## SiTe2 (silicon ditelluride) in I-42d, #122
r2SCANh results
calculated bandgap energy: 1.8 eV

## CoPSe (cobalt phosphoselenide) in Pmn21, #31
DFT-LDA results
mean density of states in a window of roughly ±0.2 eV centred on EF: 0.096 states/eV per atom

## CaBi2O6 in P-31m, #162
r2SCAN meta-GGA results
hole effective mass (harmonic mean over directions): 3.598 m_0
arithmetic mean of the Voigt and Reuss shear moduli: 43.52 GPa
Hill Young's modulus EH: 112.6 GPa
elastic stiffness coefficient c11: 199.3 GPa
elastic stiffness coefficient c12: 103.2 GPa

## LaLiSTe in R-3m, #166, (10-10)-plane biaxial strain: +0.75%
HSE06 hybrid DFT results
calculated bandgap energy: 2.9 eV

## CdPbSSe in R3m, #160
r2SCAN meta-GGA results
CBM effective mass: 0.67 m_0

## Co2RhNi3Cd6 in Immm
r2SCAN meta-GGA results
remark: doubtful: two programs disagree under PBEsol
spin polarization near the Fermi level: -13.24 %

## chalcopyrite CuInS2 in I-42d, +2% biaxial strain in the (001) plane
r2SCAN meta-GGA results
remark: without LO-TO splitting
highest Γ-point phonon frequency: 311 cm⁻¹
measured: unstrained CuInS2 (I-42d): highest zone-centre phonon = 328 cm⁻¹ (infrared spectroscopy)

## Fe2Co4NiPtB4 in Amm2, #38
r2SCAN meta-GGA results
D_calc: 9.561 g/cm^3
mean NN distance: 2.092 Å
length of lattice vector a: 4.298 Å
lattice constant b: 7.190 Å
c-axis lattice parameter: 7.244 Å
mean interatomic distance between nickel and its 15 nearest neighbouring atoms: 2.470 Å

## NiRuAl2 in I-4m2, #119
MACE-MPA-0 (machine-learned potential) results
atomic volume: 13 A^3/atom

## MgTiCuZn in F-43m, #216
DFT-LDA results
formation enthalpy: -0.1 eV per atom

## GaAl3As4 in P3m1, #156
RS-DDH results
calculated bandgap energy: 1.8 eV
measured: Ga0.25Al0.75As (alloy, F-43m): band gap = 2.0 eV (300 K, indirect, Schottky barrier photoresponse)

## CaAgMgSi2 in I-4m2, #119
r2SCAN meta-GGA results
atomic volume: 20 A^3/atom

## Ta4Rh in I4/m, #87
r2SCAN+SOC results
calculated bandgap energy: 0.0 eV

## PdPbF6 in R-3m, #166
DFT (PBEsol) results
remark: doubtful: two programs disagree under PBEsol
softest optical mode frequency at q = 0 (negative if unstable): -53.39 cm⁻¹

## Sc2NiIr in Cmmm
DFT (PBEsol) results
remark: doubtful: it relaxed to a cell whose proportions differ from the given one's by over 8%
atomic volume: 16 A^3/atom

## TaNiAl2 in P4/mmm, #123
HISS results
incompressibility: 177 GPa

## PtPd in I41/amd
DFT (PBEsol) results
ρ(300 K): 13 micro-ohm cm

## Cu3In in Pm-3m, #221
mBEEF results
formation enthalpy: 0.0 eV per atom

## Cs2SrCaI6 in Fm-3m
DFT (PBEsol) results
remark: without LO-TO splitting
highest Γ-point phonon frequency: 186 cm⁻¹

## AuInSb in P4/nmm, #129
OFR2 results
mean density of states in a window of roughly ±0.2 eV centred on EF: 0.337 states/eV per atom

## YAl3O6 in R3, #146, +2.25% strain applied along the [0001] axis
PET-OMAD-S (machine-learned potential) results
atomic volume: 10 A^3/atom

## Na2TlPSe4 in I-42m, #121, at a pressure of 2 GPa
DFT-LDA results
atomic volume: 24 A^3/atom

## Sc2AsTe in P63/mmc, #194
optB88-vdW results
atomic volume: 23 A^3/atom

## MgHgZn2Se4 in I-42m
DFT (PBEsol) results
elastic stiffness coefficient c13: 48.56 GPa
elastic stiffness coefficient c33: 77.33 GPa
elastic stiffness coefficient c44: 27.58 GPa
Poisson's ratio from the Hill-averaged bulk and shear moduli: 0.340
longitudinal wave velocity of the polycrystalline aggregate: 3.842 km s⁻¹
aggregate shear-wave velocity VS: 1.890 km s⁻¹

## In2Al2AsSb3 in P3m1, #156
PBEsol+SOC results
atomic volume: 30 A^3/atom

## C5Ge2Si3 in Imm2, #44
r2SCAN meta-GGA results
mean density of states in a window of roughly ±0.2 eV centred on EF: 0.285 states/eV per atom

## Ga2B2As3Sb in Cm, #8
DFT (PBEsol) results
remark: doubtful: differences from other cells or methods may come from unequal k-meshes, smearings or other settings
ω_max(Γ) of the simulation cell: 610.4 cm⁻¹

## ZrNbP in I4/mmm, #139
PET-OMat-S (machine-learned potential) results
formation enthalpy: -1.0 eV per atom

## CoPd2Si6 in P-3m1, #164
DFT (PBEsol) results
softest optical mode frequency at q = 0 (negative if unstable): 43.12 cm⁻¹
ρab (phonon-limited, 300 K): 18.46 micro-ohm cm
c-axis resistivity due to electron-phonon scattering at 300 K: 27.59 micro-ohm cm
electron-phonon coupling strength λ: 0.402
average distance an electron travels between collisions at 300 K: 9.723 nm

## Hf2N2Se in P-3m1, #164
QSGW results
calculated bandgap energy: 1.7 eV

## SnSe2 (tin diselenide) in Fd-3m, #227
r2SCAN+D3(BJ) results
absorption edge at α = 10 μm⁻¹: 2.420 eV
reflectivity R(λ = 589 nm): 30.66 %
index of refraction n for 589 nm light: 3.453
index of refraction n for 193 nm light: 1.474
extinction coefficient k at 193 nm: 2.712
measured: SnSe2 (P-3m1): refractive index = 2.88 (at 589 nm, least principal value)

## Na2LiTaS4 in P-42m, #111
DFT-LDA results
atomic volume: 33 A^3/atom